According to MEAM (force field), B2 NiMn (Pm-3m) (+1.5% uniaxial strain along [111]) has a lowest optical phonon at the zone centre (negative if imaginary) of 295.9 cm⁻¹.

At the HSE06 level, rhombohedral Nb<sub>2</sub>WB<sub>6</sub> (#166) shows a density of states within about 0.2 eV of the Fermi level of 0.342 states/eV per atom, a shear modulus (Hill average) of 190.6 GPa, a Young's modulus (Hill average) of 475.3 GPa, an elastic constant C11 of 632.3 GPa, an elastic constant C12 of 139.5 GPa and an elastic constant C13 of 232.4 GPa.

According to r²SCAN, rhombohedral Ca<sub>2</sub>SSe (#166) (under uniaxial strain of -1.5% in the [0001] direction) has a mean transverse strain of 0.400 %.

According to r²SCAN, ScAlTe3 (P21/m) has a mean distance from the Sc site to its 6 nearest neighbours of 2.975 Å.

According to MACE-MPA-0 (machine-learned potential), Y2GeMoO8 (I-4) has a volume of 12.4 Å³/atom.

According to PBEsol, rhombohedral AuAlS<sub>2</sub> (#166) has an elastic constant C13 of 55.60 GPa, an elastic constant C33 of 352.1 GPa, an elastic constant C44 of 12.70 GPa, a Poisson's ratio (Hill average) of 0.341, a longitudinal speed of sound in a polycrystal of 4.504 km/s and a transverse speed of sound in a polycrystal of 2.213 km/s.

At the r²SCAN level, triclinic TaMoW<sub>8</sub> (#2) shows a volume of 16.0 Å³/atom.

According to r²SCAN, cubic TaNiCu<sub>4</sub> (#216) has a density of states within about 0.2 eV of the Fermi level of 0.611 states/eV per atom.

At the rMS-RPBEl level, tetragonal TaNbMo<sub>2</sub> (#123) shows a formation energy of -0.16 eV/atom.

According to HSE06, tetragonal ScAgCr<sub>2</sub>O<sub>8</sub> (#119) (external pressure of 7.5 GPa) has a change in volume of -6.227 %.

According to HSE12s, fluorite CaF<sub>2</sub> (uniaxially strained by -2.25% along [111], zero transverse strain) has a computed smallest direct gap of 10.35 eV. Measurements on unstrained CaF2 (Fm-3m) find a smallest direct gap of 12.1 eV (far-UV reflectance).

At the r2SCAN+rVV10 level, orthorhombic Zr<sub>2</sub>VCrGe<sub>2</sub> (#71) (remark: doubtful) shows a spin polarisation near the Fermi level of 14.08 % and a largest spin moment on one atom of 2.750 μB.

At the PET-OMat-S (machine-learned potential) level, HgZn3S4 (R3m) shows a mean lattice thermal conductivity at 300 K of 2.937 W/(m K), a lattice thermal conductivity across the c axis at 300 K of 3.657 W/(m K), a lattice thermal conductivity along the c axis at 300 K of 1.497 W/(m K) and a mean lattice thermal conductivity at 300 K with a single isotope of each element of 3.006 W/(m K).

At the r²SCAN level, Ni2CuAl3 (Cmmm) (remark: without LO-TO splitting) shows a highest zone-center phonon of 350 cm-1.

At the HSE06 level, rhombohedral Na<sub>3</sub>MoO<sub>3</sub>F<sub>3</sub> (#146) shows a computed smallest direct gap of 5.748 eV.

According to PET-OMAD-S (machine-learned potential), In3AlP4 (P3m1) has a volume of 24.1 Å³/atom.

According to r²SCAN, rhombohedral CsRbSn<sub>2</sub>O<sub>3</sub> (#166) (external pressure of 1.5 GPa) has a volume of 23.7 Å³/atom.

According to r²SCAN, Mg3HgTe4 (P-43m) has a volume of 34.2 Å³/atom.

According to r²SCAN, Rb2MgHgF6 (Fm-3m) has a formation energy of -2.88 eV/atom.

At the PBEsol level, InFeB2O6 (R-3) (-2% uniaxial strain along [11-20]) (remark: not the ground state) shows a magnetic moment of 0.50 μB/atom.

At the HSE12s level, trigonal Nb<sub>2</sub>W<sub>3</sub>Mo<sub>4</sub> (#164) shows a density of states within about 0.2 eV of the Fermi level of 0.319 states/eV per atom.

According to PBEsol, tetragonal InSbS<sub>2</sub> (#123) has a shear modulus (Hill average) of 18.20 GPa, a Young's modulus (Hill average) of 50.08 GPa, an elastic constant C11 of 84.94 GPa, an elastic constant C12 of 62.13 GPa, an elastic constant C13 of 44.19 GPa and an elastic constant C33 of 141.3 GPa.

According to LDA, HfZrTi2S8 (P3m1) has a volume of 19.0 Å³/atom.

At the r²SCAN level, orthorhombic VWIrPt (#47) (in the VWIrNi lattice) shows an electron-phonon coupling constant λ of 0.308 and an electrons' mean free path at 300 K of 12.28 nm.